Computed values

formula & space group & case & method & result & measured \\
\hline
cubic Na$_{3}$YCl$_{6}$ & #225 & - & PBEsol & formation energy -1.92 eV per atom & - \\
monoclinic Ti$_{6}$CN$_{5}$ & #10 & +1.12% shear strain between [010] and [100] & PET-MAD-S 1.6 (machine-learned potential) & energy relative to the unstrained cell 0.566 meV/atom; shear stress 1.731 GPa & - \\
AuAlSbCl & R3m & at 1.5 GPa & AM05 & volume 23.0 Å³ per atom & - \\
rhombohedral Cu$_{3}$TeS$_{3}$Cl & #160 & +0.5% biaxial strain in the (11-20) plane & PBE & volume 20.7 Å³ per atom & unstrained Cu3TeS3Cl (R3m): volume = 20.34 Å³/atom (293 K, diffraction) \\
rock-salt TiN & #225 & - & WC & volume 9.4 Å³ per atom & volume = 9.51 Å³/atom (diffraction) \\
monoclinic InS & #12 & - & WC & electron effective mass 0.26 electron masses & InS (orthorhombic, Pnnm): electron mass = 0.4 m_e \\
33R-SiC & - & +1% uniaxial strain along [1-100] & GFN1-xTB (tight binding) & calculated smallest direct gap 3.014 eV & unstrained SiC (3C, F-43m): smallest direct gap = 6.0 eV (298 K) \\
wurtzite AlSb & - & - & MACE-MPA-0 (machine-learned potential) & shear modulus (Hill average) 24.27 GPa; Young's modulus (Hill average) 62.92 GPa; elastic constant C11 85.85 GPa; elastic constant C12 39.19 GPa; elastic constant C13 30.78 GPa; elastic constant C33 90.80 GPa & AlSb (F-43m): shear modulus = 32.5 GPa (isotropic average); AlSb (zincblende, F-43m): Young's modulus = 79.4 GPa (isotropic polycrystal average) \\